K2HgO2 (space group I4/mmm); PBE0@PBE; computed minimum direct band gap: 4.546 eV
NbRuRhCu intermetallic (space group P4mm, #99); r²SCAN; in-plane ρλ product: 12.53 10⁻¹⁶ Ω m²; ρλ along the c-axis: 23.14 10⁻¹⁶ Ω m²
D022 TiAl$_{3}$ (space group I4/mmm, #139), at a pressure of 6 GPa; GGA-PBE; D(E) averaged from about 0.2 eV below to about 0.2 eV above E$_{F}$: 0.416 states/eV per atom; mean Fermi speed: 4.756 10⁵ m/s
B2 ScRh (space group Pm-3m); GGA-PBEsol; polycrystalline longitudinal elastic wave velocity v$_{l}$: 5.540 km/s; polycrystalline shear wave velocity: 2.786 km/s; Debye temperature Θ$_{D}$ from the average sound velocity: 367.7 K [observed: Debye temperature = 409 K (CsCl type, calorimetric, extrapolated to 0 K)]
InAlN$_{2}$ (indium aluminum nitride) (space group P3m1, #156), under biaxial strain of -1.6% in the (0001) plane; GW (G₀W₀@PBE); computed minimum direct band gap: 1.807 eV [observed: Al0.5In0.5N (alloy, wurtzite, P63mc): optical gap = 2.56 eV (film, sputtered on sapphire, degenerate n-type 10^20-10^21 cm-3, Burstein-Moss shifted)]
cubic antiperovskite La$_{3}$AlN; RPBE; D(E) averaged from about 0.2 eV below to about 0.2 eV above E$_{F}$: 0.507 states/eV per atom
rock-salt CaTe (space group Fm-3m); PET-OMat-S (machine-learned potential); volume per atom: 32.8 Å³/atom [observed: volume = 31.93 Å³/atom (diffraction)]
NaAu intermetallic (space group Fd$\bar{3}$m, #227); r²SCAN; D(E) averaged from about 0.2 eV below to about 0.2 eV above E$_{F}$: 0.310 states/eV per atom; mean Fermi speed: 7.277 10⁵ m/s; direction-averaged Drude plasma frequency: 5.205 eV; mean ρ$_{0}$ × λ over crystal directions: 16.16 10⁻¹⁶ Ω m²
D022 TaAl$_{3}$; r²SCAN; bulk modulus B$_{0}$: 143 GPa
B11 TiAg (space group P4/nmm), +3% biaxial strain in the (001) plane; GGA-PBEsol; ε$_{⊥}$ (normal to the (001) plane): -3.689 %
MoWAl$_{6}$ intermetallic (space group P4/mmm, #123); r²SCAN; lowest ω$_{opt}$(Γ) (< 0 if imaginary): 114.0 1/cm
AlBNAs (space group R3m), -3% uniaxial strain along [0001]; HSE; computed minimum direct band gap: 1.749 eV
Ge; LDA; computed minimum direct band gap: 0.303 eV
rock-salt SrTe (space group Fm-3m), +1.2% biaxial strain in the (111) plane; PET-OMat-S (machine-learned potential); strain energy: 1.838 meV/atom; average in-plane stress (tensile positive): 0.643 GPa
KCl (potassium chloride); r²SCAN; G$_{VRH}$: 10.47 GPa; Hill-averaged Young's modulus: 26.32 GPa; elastic constant C$_{11}$: 45.47 GPa; elastic constant C$_{12}$: 4.32 GPa; elastic constant C$_{44}$: 6.42 GPa [observed: shear modulus = 9.4 GPa (sylvite, single crystal, 298 K), Young's modulus = 25 GPa (cubic, 293 K, polycrystalline average calculated from single-crystal elastic data), C11 = 40.78 GPa (NaCl structure, single crystal, 298 K, adiabatic, ultrasonic), C12 = 6.9 GPa (sylvite, single crystal, 298 K), C44 = 6.27 GPa (single crystal, 298 K, adiabatic)]
LiPbF$_{3}$ (lithium lead fluoride) (space group Pm$\bar{3}$m, #221); GGA-PBEsol (remark: without LO-TO splitting); top zone-centre optical mode: 461 1/cm
tetragonal rutile SnO$_{2}$, at a pressure of 1.5 GPa; PBE+SOC; effective mass of electrons: 0.19 m0 [observed: SnO2 (P42/mnm) at ambient pressure: electron mass = 0.3 m_e (density-of-states)]
BeZnSeTe (space group R3m, #160), under biaxial strain of -3% in the (0001) plane; GGA-PBEsol; computed minimum direct band gap: 1.479 eV
RuMo intermetallic (space group P$\bar{3}$m1, #164); MACE-MPA-0 (machine-learned potential); formation energy from the elements: 0.12 eV per atom
hexagonal MgB$_{2}$; GGA-PBEsol (remark: doubtful); elastic constant C$_{12}$: 66.39 GPa
antifluorite Li2Se (space group Fm-3m), +2% uniaxial strain along [111], other dimensions held; GGA-PBE; computed minimum direct band gap: 3.236 eV
B2 YZn (space group Pm-3m); r²SCAN (remark: without LO-TO splitting); top zone-centre optical mode: 148 1/cm
K2S (space group Fm-3m), +3% uniaxial strain along [111], other dimensions held; PET-OMat-S (machine-learned potential); strain energy: 2.650 meV/atom; σ$_{uniaxial}$ (tensile > 0): 0.768 GPa
YScGaN$_{3}$ (yttrium scandium gallium nitride) (space group P3m1, #156), lattice fixed to that of YScInN$_{3}$; PBE+SOC; effective mass of electrons: 0.39 m0
NaTl-type LiGa, under biaxial strain of -3% in the (001) plane; GGA-PBEsol; theoretical density: 4.503 g/cc; ε$_{⊥}$ (normal to the (001) plane): 3.221 %
CaF$_{2}$ (calcium fluoride) (space group Fm$\bar{3}$m, #225), at a pressure of 8 GPa; PBE+D3(BJ); effective mass of electrons: 0.56 m0
InAl$_{2}$As$_{3}$ (indium aluminum arsenide) (space group P3m1, #156), lattice fixed to that of GaAl$_{2}$As$_{3}$; GW (G₀W₀@PBE); computed energy gap: 1.46 eV
CdAs2O6 (space group P-31m), at 1.5 GPa; GGA-PBEsol; lattice parameter a: 4.889 Å; c-axis length: 4.855 Å; theoretical density: 5.920 g/cc; ⟨d$_{NN}$⟩: 1.906 Å; shortest Cd–neighbor distance in the first coordination shell: 2.299 Å; longest Cd bond length in the first coordination shell: 2.299 Å [observed: CdAs2O6 (P-31m) at ambient pressure: a = 4.827, c = 4.866 Å (293 K, diffraction)]
PdMg (space group P4/mmm); GGA-PBEsol; computed energy gap: 0.00 eV
wurtzite ZnS, initial structure: wurtzite; LDA; volume per atom: 18.6 Å³/atom [observed: volume = 19.81 Å³/atom (diffraction)]
NiCu$_{2}$Ag intermetallic (space group P4/mmm, #123), lattice fixed to that of NiCu$_{2}$Zn; GGA-PBEsol; net magnetic moment μ: 0.00 Bohr magnetons per atom
L12 Ag$_{3}$Au; PET-OMAD-S (machine-learned potential); G$_{VRH}$: 41.59 GPa; Hill-averaged Young's modulus: 112.1 GPa; ω$_{max}$(Γ) of the simulation cell: 168.9 1/cm; ΔH$_{mix}$ from the Fm$\bar{3}$m end members Au and Ag: -40.57 meV/atom; VRH Poisson's ratio: 0.348; polycrystalline longitudinal elastic wave velocity v$_{l}$: 3.705 km/s